{"formula": "ordered Sn0.2Ge0.1Si0.7", "sg": "Cm", "xc": "GGA-PBE", "length of lattice vector a [angstrom]": 20.96, "b [angstrom]": 4.043, "unit cell dimension c [angstrom]": 5.738, "D_calc [g cm⁻³]": 3.596, "mean NN distance [angstrom]": 2.422, "conventional-cell β [deg]": 105.8}
{"formula": "Bi2SeTe2", "sg": "R3m", "measured": "Bi2SeTe2 (kawazulite, rhombohedral tetradymite-type, R-3m): band gap 0.3 eV (single crystal, 295 K, infrared reflectance with Kramers-Kronig analysis)", "xc": "rev-vdW-DF2", "computed direct band gap [eV]": 0.373}
{"formula": "NiAs-type MoN", "sg": "P63/mmc", "xc": "DFT-LDA", "mean density of states in a window of roughly ±0.2 eV centred on EF [states/eV per atom]": 0.761}
{"formula": "ordered BaZr0.5Ti0.5O3", "sg": "P4/mmm", "case": "uniaxially strained by -1% along [110]", "xc": "PET-OMAD-S (machine-learned potential)", "volume per atom [Å³/atom]": 13}
{"formula": "NiCu2Zn", "sg": "P4/mmm", "case": "uniaxially strained by -1.5% along [001]", "xc": "PET-OMAD-S (machine-learned potential)", "energy relative to the unstrained structure [meV per atom]": 0.898, "axial stress under uniaxial loading (tensile positive) [GPa]": -1.651}
{"formula": "TlFe3O6", "sg": "P2/c", "xc": "PBE+U", "length of lattice vector a [angstrom]": 5.641, "b [angstrom]": 9.130, "unit cell dimension c [angstrom]": 5.273, "conventional-cell β [deg]": 105.5}
{"formula": "RbAlPBr", "sg": "Cc", "xc": "revPBE", "formation energy per atom [eV per atom]": -0.9}
{"formula": "SrCaVO4", "sg": "I4mm", "xc": "GGA-PBE", "formation energy per atom [eV per atom]": -2.8}
{"formula": "Pd5NiTe6", "sg": "P-3m1", "case": "in the unit cell of Cr5NiTe6", "xc": "WC", "mean density of states in a window of roughly ±0.4 eV centred on EF [states/eV per atom]": 0.594}
{"formula": "Cd2Mn3O8", "sg": "C2/m", "case": "under biaxial strain of +3% in the (010) plane", "xc": "DFT-LDA", "net magnetization [μ_B/atom]": 0.7}
{"formula": "Au3As", "sg": "Pm-3m", "xc": "PBE+D3", "volume per atom [Å³/atom]": 18}
{"formula": "NbSn2STe4Se", "case": "sheet", "xc": "GGA-PBE", "computed bandgap energy [eV]": 0.0}
{"formula": "BiSbSe3", "sg": "R3m", "xc": "PET-MAD-S 1.6+D3(BJ) (machine-learned potential)", "remark": "without LO-TO splitting", "highest optical phonon frequency at Γ [cm^-1]": 202}
{"formula": "CaNi2Si2", "sg": "I4/mmm", "xc": "GGA-PBE", "volume per atom [Å³/atom]": 15}
{"formula": "bcc metallic silver", "xc": "GGA-PBEsol", "Fermi velocity averaged over the Fermi surface [10⁵ m/s]": 13.62, "elastic constant C11 [GPa]": 109.5, "elastic constant C12 [GPa]": 118.9, "elastic constant C44 [GPa]": 71.90}
{"formula": "VW2CN2", "sg": "P3m1", "xc": "PET-OMat-S (machine-learned potential)", "shear modulus (VRH average) [GPa]": 201.2, "isotropic Young's modulus in the Voigt–Reuss–Hill (VRH) scheme [GPa]": 504.5, "elastic constant C11 [GPa]": 623.6, "elastic constant C12 [GPa]": 193.7, "elastic constant C13 [GPa]": 176.0, "elastic constant C33 [GPa]": 741.0}
{"formula": "YGaAlN3", "sg": "P21", "xc": "GGA-PBEsol", "D_calc [g cm⁻³]": 4.952, "mean NN distance [angstrom]": 1.956}
{"formula": "B20 nickel monosilicide", "sg": "P213", "measured": "NiSi (Pnma): volume 12.10 Å³/atom (diffraction)", "xc": "PET-MAD-S 1.6 (machine-learned potential)", "volume per atom [Å³/atom]": 11}
{"formula": "Li2MgSn", "sg": "P4/mmm", "xc": "GGA-PBE", "lowest optical phonon frequency at Γ (imaginary shown as negative) [cm^-1]": 116.9}
{"formula": "GdNdFe12P7", "sg": "P-6", "xc": "PBE+U", "formation energy per atom [eV per atom]": -0.7}
{"formula": "ZrTiSi2", "sg": "Pmmm", "xc": "GGA-PBEsol", "mean density of states in a window of roughly ±0.2 eV centred on EF [states/eV per atom]": 0.509, "Fermi velocity averaged over the Fermi surface [10⁵ m/s]": 4.666}
{"formula": "ordered LiCl0.75Br0.25", "sg": "Cmmm", "xc": "GGA-PBE", "volume per atom [Å³/atom]": 18}
{"formula": "TiTaMo", "sg": "Imma", "xc": "PET-OMat-S (machine-learned potential)", "remark": "without LO-TO splitting", "highest optical phonon frequency at Γ [cm^-1]": 425}
{"formula": "alpha-alane (aluminum trihydride)", "measured": "AlH3 (Pnnm): volume 9.52 Å³/atom (293 K, diffraction)", "xc": "r2SCAN meta-GGA", "volume per atom [Å³/atom]": 8}
{"formula": "Hg3Cd3STe5", "sg": "Pmmm", "xc": "MACE-MPA-0 (machine-learned potential)", "volume per atom [Å³/atom]": 28}
{"formula": "Pb2CGe", "sg": "R3m", "xc": "PET-MAD-S 1.6 (machine-learned potential)", "lowest optical phonon frequency at Γ (imaginary shown as negative) [cm^-1]": 42.62}
{"formula": "BaSr2Ta3O9", "sg": "P4/mmm", "xc": "MACE-MPA-0 (machine-learned potential)", "K0 [GPa]": 175}
{"formula": "ordered Ge1.5Sn1.5N4", "sg": "P-6", "xc": "PET-OMAD-S+D3(BJ) (machine-learned potential)", "K0 [GPa]": 97}
{"formula": "InGa2BN4", "sg": "Cm", "xc": "MACE-MPA-0 (machine-learned potential)", "volume per atom [Å³/atom]": 11}
{"formula": "Al4P2AsSb", "sg": "Pmm2", "xc": "GFN1-xTB (tight binding)", "volume per atom [Å³/atom]": 22}
{"formula": "ordered Si0.75Ge0.25O2", "sg": "C2/m", "xc": "vdW-DF2", "computed bandgap energy [eV]": 2.6}
{"formula": "GaAlSbBi", "sg": "Pmm2", "xc": "GGA-PBE", "formation energy per atom [eV per atom]": -0.1}